Calculated properties

According to DFT (r2SCAN), Zr2CO in R-3m, rhombohedral (-1% axial strain in the [0001] direction) has an avg. transverse strain εT of 0.262 %.
According to hybrid DFT (HSE06), Si3GeO8 in Pmmm, orthorhombic has an atomic volume of 8 Å^3/atom.
At the HSEsol level, Ca2Y2AgAuTe6 in Amm2 shows a calculated VBM–CBM gap of 1.3 eV.
At the DFT (r2SCAN) level, Co7In in Fm-3m, cubic (lattice parameters set to Rh7In values) (remark: without LO-TO splitting) shows a highest optical phonon frequency at Γ of 232 cm-1.
At the DFT (PBEsol) level, ErSeF in P4/nmm, tetragonal shows a theoretical density of 8.588 g cm⁻³, a mean nearest-neighbour distance of 2.582 Å, an a-axis lattice constant of 3.821 Å, a cell length c of 7.024 Å and an average nearest-neighbor distance at the 13-coordinate Se site of 3.125 Å.
At the PET-OMAD-S (machine-learned potential) level, Mg4ZnCd3Ga4 in P-43m, cubic (remark: without LO-TO splitting) shows a highest optical phonon frequency at Γ of 236 cm-1.
At the hybrid DFT (HSE06) level, LiCaIrH6 in F-43m, cubic shows a calculated VBM–CBM gap of 4.8 eV.
At the DFT (LDA) level, Ti4RuPd in P4/mmm (-1% biaxial strain in the (001) plane) (remark: doubtful: the average over energy may be far from the value at the Fermi level itself, and can even change the other way) shows a DOS near EF (about ±0.2 eV) of 0.723 states/eV per atom.
According to vdW-DF2, Ca2HgZnSe4 in R3m, rhombohedral has a hole conductivity effective mass (directional harmonic mean) of 0.197 m_e.
According to r2SCAN+rVV10, La2NiP2 in I4/mmm, tetragonal has a DOS near EF (about ±0.2 eV) of 0.260 states/eV per atom.
At the DFT (r2SCAN) level, BaAgP in I41md, tetragonal shows an atomic volume of 26 Å^3/atom. In the lab, BaAgP (P63/mmc) shows a volume of 25.76 Å³/atom (diffraction).
At the DFT (PBEsol) level, ScZn2Al in P4/mmm, tetragonal shows a direction-averaged ρλ of 8.660 10⁻¹⁶ Ω m², a ρλ perpendicular to the c-axis of 9.494 10⁻¹⁶ Ω m², a c-axis resistivity–mean free path product of 7.366 10⁻¹⁶ Ω m², a VRH Poisson's ratio of 0.247, a speed of sound (longitudinal, polycrystalline) of 5.546 km/s and an aggregate shear-wave velocity VS of 3.213 km/s.